{"formula": "hexagonal WMoS4", "sg": "P-6m2, no. 187", "case": "+3% biaxial strain in the (0001) plane", "observed": "unstrained WMoS4 (alloy, P63/mmc): band gap = 1.4 eV (photoluminescence at ambient conditions)", "xc": "rev-vdW-DF2", "calculated VBM–CBM gap [eV]": 0.41}
{"formula": "W2TiSiC4", "sg": "P3m1", "xc": "HSE06", "calculated VBM–CBM gap [eV]": 0.00}